DFT results

LiAg3Ti2O6 in C2/m
functional: r2SCAN
ε_elec from r2SCAN: 6.74

K2EuNbO4S in P4/nmm
functional: the free ion's multiplets
effective magnetic moment of the free f ion at 300 K: 3.1 μB

CoPtI6 in C2
functional: r2SCAN+U+rVV10
net magnetization: 0.00 μ_B/atom

Mn2TlAsTe in P3m1
functional: r2SCAN+rVV10
ρ: 6.47 g/cm³
formation energy with respect to competing phases: 37 meV atom⁻¹
cohesive energy (E_coh): 3.35 eV per atom

CdZn3Te4 in P-43m
functional: HSE06
calculated Eg^dir: 1.91 eV
ρ: 5.57 g/cm³
formation energy with respect to competing phases: 10 meV atom⁻¹

ZnMo6S8 in P-1
functional: r2SCAN
E_form: -0.77 eV per atom

Li4Ga3H12(BH4) in P1
functional: r2SCAN
calculated band gap Eg: 5.17 eV

Ba3Cd2Sb4 in C2/m
functional: HSE06
calculated band gap Eg: 0.00 eV

AgP2O6 in Pbam
functional: r2SCAN
volume per atom: 14.9 Å^3/atom

Li2MnOS in Pmma
functional: r2SCAN
maximum local magnetic moment: 3.88 μB
saturation magnetization: 0.00 T
lowest energy among non-FM spin configurations, referenced to FM: -142 meV per magnetic atom

Ca5Mn2O7 in P-1
functional: r2SCAN+U
net magnetization: 0.00 μ_B/atom

TlYSe2 in R-3m
functional: HSE06
calculated band gap Eg: 1.48 eV

MnP in P213
functional: PBE
E_form: -0.52 eV per atom
measured: MnP (Pnma): formation enthalpy = -27 kcal/mol (298 K)

AgYOS in P4/nmm
functional: r2SCAN+D4
calculated Eg^dir: 1.65 eV

NaLiCo2O4 in P63/mmc
functional: HSE06
calculated band gap Eg: 4.14 eV

ScTaFe4 in F-43m
functional: r2SCAN
net magnetization: 1.22 μ_B/atom

Mg5Hg3 in P63/mcm
functional: PET-MAD corrected by r2SCAN
volumetric enthalpy of fusion (based on cold-crystal density): 0.73 kJ/cm³

beta-Cu2P2O7
functional: r2SCAN
ΔE for O2 release: 4.27 eV per molecule
weight fraction released as O2 in the first step: 5.3 %

fluorite-type CuAl2 in Fm-3m
functional: r2SCAN
compression modulus: 108 GPa
measured: CuAl2 (I4/mcm): bulk modulus = 113.4 GPa (4.2 K, ultrasonic pulse-echo)

Ta3IrB6 in Amm2
functional: PBE
volume per atom: 9.9 Å^3/atom

Sb3O4Cl in P2/c
functional: HSE06
calculated Eg^dir: 4.03 eV

Tl3BS3 in P21/m
functional: HSE06
calculated band gap Eg: 1.50 eV

VF5 in C2221
functional: r2SCAN+U
E_form: -2.78 eV per atom
measured: VF5 (orthorhombic, Pnma): formation enthalpy = -1481 kJ/mol, or -2.558 eV/atom

CsAgPdCl6 in F-43m
functional: HSEsol
calculated band gap Eg: 0.91 eV

HfTiN2 in I41/amd
functional: r2SCAN
net magnetization: 0.00 μ_B/atom

CsPdCl3 in Ibam
functional: r2SCAN+rVV10
net magnetization: 0.00 μ_B/atom

Ba2MnNbO6 in I4/mmm
functional: r2SCAN+U+rVV10
E_form: -3.03 eV per atom

BaCaTc2O6 in P-62c
functional: r2SCAN
maximum local magnetic moment: 1.39 μB
saturation magnetization: 0.00 T
lowest energy among non-FM spin configurations, referenced to FM: -129 meV per magnetic atom

LiRhSe2 in P-3m1
functional: r2SCAN+rVV10
E_form: -0.86 eV per atom

demicheleite-(I) (BiSI) in Pnma
functional: an optimally tuned hybrid (PBE-based, with a spin-orbit correction)
calculated Eg,dir − Eg,fund (OT hybrid functional): 0.03 eV

AlCrWO6 in P42nm
functional: r2SCAN+U, quasi-harmonic to first order
average linear thermal expansion coefficient at 300 K (r2SCAN+U): 4.4 ×10⁻⁶ K⁻¹
r2SCAN+U mean CLTE, 300 K to 1000 K: 5.9 ×10⁻⁶ K⁻¹
average Grüneisen parameter at 300 K (r2SCAN+U): 1.04
r2SCAN+U thermal pressure coefficient at 300 K: 3.00 MPa/K

TiIrP in F-43m
functional: PBE
calculated Eg^dir: 1.29 eV